Computed values

According to PBE0, ordered MoSe0.5Te1.5 in P3m1 (ε_[0001] = +0.8%, uniaxial) has a calculated E_gap of 1.7 eV.
According to HSE06@PBE, Si2GeO6 in C222 (-0.8% uniaxial strain along [100]) has a calculated E_gap of 6.4 eV.
According to DFT-PBEsol, ordered Mg0.5Zn0.5O in Cm has a calculated E_gap of 1.7 eV. In the lab, Mg0.5Zn0.5O (alloy, P63mc) shows a band gap of 4.5 eV (film).
According to DFT-PBEsol, ordered BaHg0.5Cd0.5O2 in P4/mmm (same cell size and shape as Ba2HgZnO4) has a calculated E_gap of 0.0 eV.
At the optB88-vdW level, a 2D form of GeSSe (remark: doubtful: so small a gap may close between the k-points) shows a calculated E_gap of 0.1 eV.
According to PBE+D3, CaCdHg6S8 in P-42m has a calculated E_gap of 0.2 eV.
According to DFT-PBE, As2Cu4S in P4/mmm has a calculated E_gap of 0.0 eV.
According to PW91, Cd4SSe2Te in P3m1 (+0.75% biaxial strain in the (0001) plane) (remark: doubtful: the gap is so narrow that the bands may be crossed or inverted) has a calculated E_gap of 0.1 eV.
At the DFT-PBE level, Ba2O6SnTi in P4/mmm (at a pressure of 9 GPa) shows a calculated E_gap of 2.0 eV.
At the DFT-r2SCAN level, Cu3Ni3Sn2 in R3m (at a pressure of 3 GPa) shows a calculated E_gap of 0.0 eV.
According to DFT-HSE06, Li2Co3NbO8 in R-3m has a calculated E_gap of 3.6 eV.
According to DFT-r2SCAN, ordered PtPdGe0.5Si1.5 in Pm has a calculated E_gap of 0.0 eV.
According to r2SCANh, ZrTiO4 in Cmmm (+1% biaxial strain in the (001) plane) has a calculated E_gap of 3.3 eV. Measurements on unstrained ZrTiO4 (alloy, Pbcn) find a band gap of 3.65 eV (diffuse reflectance at room temperature).
According to HSE06@PBE, chloromagnesite (magnesium chloride) has a calculated E_gap of 7.0 eV. In the lab, MgCl2 (R-3m) shows a band gap of 9.2 eV.
At the DFT-HSE06 level, ordered In0.5Ga0.5P0.625As0.375 in Cm (uniaxial ε_[010] = +1.6%, ε⊥ = 0) shows a calculated E_gap of 0.9 eV.
At the DFT-PBE level, tetragonal perovskite barium titanate shows a calculated E_gap of 1.8 eV. Measurements on BaTiO3 (P4mm) find a band gap of 3.2 eV (tetragonal).
At the DFT-r2SCAN level, CuBiF4 in Cmmm (at 8 GPa) shows a calculated E_gap of 0.0 eV.
At the HSEsol level, Cu7InO4 in P2/m shows a calculated E_gap of 0.7 eV.
According to r2SCAN0, cobalt chloride in C2/m has a calculated E_gap of 5.5 eV. Measurements on CoCl2 (R-3m) find an optical gap of 3.35 eV (single crystal, charge-transfer absorption edge).
According to DFT (LDA), orthorhombic-I hafnium oxide (under biaxial strain of +1.6% in the (001) plane) has a calculated E_gap of 3.8 eV. As measured, unstrained HfO2 (phase not stated) has a band gap of 5.68 eV (approximate value).
At the DFT-PBEsol level, ZrSiC2 in P63mc shows a calculated E_gap of 0.6 eV.
According to rev-vdW-DF2, GeO8Zn7 in Cm (remark: doubtful: the gap is so narrow that the bands may be crossed or inverted) has a calculated E_gap of 0.1 eV.
At the B3LYP level, AlIn2LuO6 in R3 shows a calculated E_gap of 4.6 eV.
According to GW (G0W0 from PBE), GaO3Sc in R32 has a calculated E_gap of 5.7 eV.
According to HSE06@PBE, WSeS in Cm (-1% biaxial strain in the (001) plane) has a calculated E_gap of 1.4 eV. In the lab, WSeS (P3m1) shows an optical gap of 1.89 eV (film, 1 layer, 4 K, reflectance contrast and photoluminescence).
According to PBEsol0, Al2AsGaSb2 in Imm2 has a calculated E_gap of 1.9 eV.
At the DFT-HSE06 level, R-phase bismuth ferrite shows a calculated E_gap of 3.2 eV.
According to DFT-PBEsol, GeN2OSi in Cm has a calculated E_gap of 3.6 eV.
According to DFT-r2SCAN, La2ScAlO6 in I4/m (on the lattice of Lu2ScAlO6) has a calculated E_gap of 4.1 eV.
At the DFT-HSE06 level, GeO6PbTi2 in P4mm shows a calculated E_gap of 2.5 eV.
At the DFT (LDA) level, B1 magnesium sulfide (at a pressure of 5 GPa) shows a calculated E_gap of 2.7 eV.
According to DFT-PBEsol, AlIn5Sb6 in P-4m2 has a calculated E_gap of 0.0 eV.